Simulation summary

B$_{5}$P$_{3}$As$_{2}$ (space group R3m), uniaxial [0001] strain of +3% by PET-OMAD-S (machine-learned potential) => volume 13 Å³ per atom
Ti$_{3}$Co$_{3}$Cu$_{2}$Al$_{4}$ (space group C222) by PBEsol => volume 13 Å³ per atom
InAlSb2 (space group R3m), +1.5% biaxial strain in the (0001) plane by SCAN => volume 33 Å³ per atom
TaSiCSn (space group P3m1), pressure: 10 GPa by PBEsol => volume 15 Å³ per atom
ZrTa$_{3}$Nb$_{4}$N$_{8}$ (space group P3m1), +1% biaxial strain parallel to (0001) by PET-MAD-S 1.6 (machine-learned potential) => volume 11 Å³ per atom
LuInTa$_{2}$O$_{8}$ (space group P2), +3% biaxial strain parallel to (001) by r2SCAN => volume 13 Å³ per atom
Au$_{2}$SnSe$_{3}$ (space group Imm2) by PBEsol => volume 27 Å³ per atom
rhombohedral BaTiO3 (space group R3m) by PBEsol => volume 13 Å³ per atom; vs measured: volume 12.83 Å³/atom (diffraction)
klockmannite copper monoselenide (space group P6$_{3}$/mmc), uniaxial [0001] strain of -2% by PBEsol => volume 19 Å³ per atom; vs measured: unstrained CuSe (P63/mmc): volume 19.31 Å³/atom (diffraction)
Zn$_{2}$Al$_{2}$O$_{5}$ (space group P6$_{3}$/mmc) by PBEsol+D3(BJ) => volume 10 Å³ per atom
ordered Ga$_{0.875}$Al$_{0.125}$P (space group P$\bar{4}$m2), +1.2% biaxial strain parallel to (001) by MACE-MPA-0 (machine-learned potential) => volume 21 Å³ per atom
SrInVO$_{4}$ (space group I4mm) by PBEsol => volume 13 Å³ per atom
GdInN$_{2}$ (space group R$\bar{3}$m), +1% biaxial strain parallel to (0001) by PET-OMat-S (machine-learned potential) => volume 14 Å³ per atom
ZrSi$_{3}$C$_{4}$ (space group R3m) by PBEsol => volume 12 Å³ per atom
WTa$_{3}$O$_{8}$ (space group Pmmm), uniaxial [100] strain of +1.6% by PBE => volume 12 Å³ per atom
ZrSiC$_{2}$ (space group P6$_{3}$mc) by r²SCAN+D3(BJ) => volume 13 Å³ per atom
YScAlN3 (space group P3m1) by PBEsol => volume 11 Å³ per atom
Ni3Pd (space group C2/m) by MACE-MPA-0 (machine-learned potential) => volume 12 Å³ per atom
HfZrTiN3 (space group I4mm) by MACE-MPA-0 (machine-learned potential) => volume 11 Å³ per atom
B20 NiSi (space group P213) by PET-OMat-S (machine-learned potential) => volume 11 Å³ per atom; vs measured: NiSi (Pnma): volume 12.09 Å³/atom (diffraction)
chalcopyrite copper aluminum sulfide, uniaxial [100] strain of +1.5% by PBE => volume 19 Å³ per atom; vs measured: unstrained CuAlS2 (I-42d): volume 18.38 Å³/atom (diffraction)
NiCu (space group Cmmm) by PBEsol => volume 11 Å³ per atom
Cd$_{3}$MgZn$_{2}$O$_{6}$ (space group P31m), uniaxial [11$\bar{2}$0] strain of -1% by r²SCAN+D3(BJ)-ATM => volume 14 Å³ per atom
ordered Ge$_{0.25}$Si$_{0.75}$ (space group P3m1), +1.2% biaxial strain parallel to (0001) by PET-OMat-S (machine-learned potential) => volume 22 Å³ per atom